DFT results

1. Pt3Cu intermetallic (P4/mmm), lattice fixed to that of Au3Cu: HSE06 hybrid DFT density of states N(E) averaged over approximately E_F ± 0.2 eV 1.132 states/eV per atom, Fermi velocity averaged over the Fermi surface 3.827 10⁵ m/s
2. ordered InP0.75Sb0.25 (Pmm2), lattice fixed to that of In4As3Sb: r2SCAN meta-GGA mean nearest-neighbour distance 2.659 angstrom, average nearest-neighbor distance at the 4-coordinate P site 2.648 angstrom
3. Ti4ZnInN2 (titanium zinc indium nitride) (P-6m2), -3% axial strain in the [1-100] direction: PET-MAD-S 1.6 (machine-learned potential) (remark: without LO-TO splitting) top zone-centre optical mode 617 cm⁻¹
4. Mg3AgZn2 intermetallic (P4/mmm): r2SCAN meta-GGA density of states N(E) averaged over approximately E_F ± 0.2 eV 0.269 states/eV per atom, Drude ħω_p (rms average over x, y and z) 7.646 eV, bare in-plane plasma frequency ω_p,ab 7.872 eV, bare c-axis plasma frequency ω_p,c 7.175 eV, direction-averaged ρλ 10.73 10⁻¹⁶ Ω m², ρ_0λ within the basal plane 10.21 10⁻¹⁶ Ω m²
5. BiSbO4 (I41/a): MACE-MPA-0 (machine-learned potential) atomic volume 14.0 Å^3/atom [experiment: BiSbO4 (C2/c): volume 12.86 Å³/atom (293 K, diffraction)]
6. Rb2MnI4 (rubidium manganese iodide) (I4/mmm), biaxial ε_∥ = -2.25%, (001) plane: r2SCAN+rVV10 theoretical energy band gap 2.81 eV
7. MoIr3 intermetallic (P63/mmc): r2SCAN meta-GGA e-ph resistivity at room temperature (I ∥ ab) 15.07 uOhm cm, phonon-limited resistivity along the c axis at room temperature 14.59 uOhm cm, EPC constant λ 0.409, electronic mean free path ℓ at room temperature 7.282 nm
8. AgSbO2 (Pnma): DFT (PBEsol) compression modulus 23 GPa
9. TaWB (tantalum tungsten boride) (Cmcm): r2SCAN meta-GGA density 16.22 g/cm3, mean nearest-neighbour distance 2.253 angstrom, lattice parameter a 3.252 angstrom, cell length b 14.91 angstrom, cell length c 3.170 angstrom, average nearest-neighbor distance at the 6-coordinate Ta site 2.406 angstrom
10. VZn3 intermetallic (Pm-3m): r2SCAN meta-GGA density of states N(E) averaged over approximately E_F ± 0.2 eV 0.464 states/eV per atom, Fermi velocity averaged over the Fermi surface 3.867 10⁵ m/s
11. LaSeF (R-3m): SevenNet-0 (machine-learned potential) min. optical phonon freq. at Γ (imag. as negative) 29.74 cm⁻¹
12. YIn2Ga2N5 (yttrium indium gallium nitride) (Imm2): PET-MAD-S 1.6+D3(BJ) (machine-learned potential) shear modulus (VRH average) 55.82 GPa, E_Hill 148.9 GPa, ν (Hill average) 0.334, v_L (polycrystal) 6.011 km s⁻¹, shear sound speed (polycrystalline) 3.001 km s⁻¹, Θ_D (elastic) 414.5 K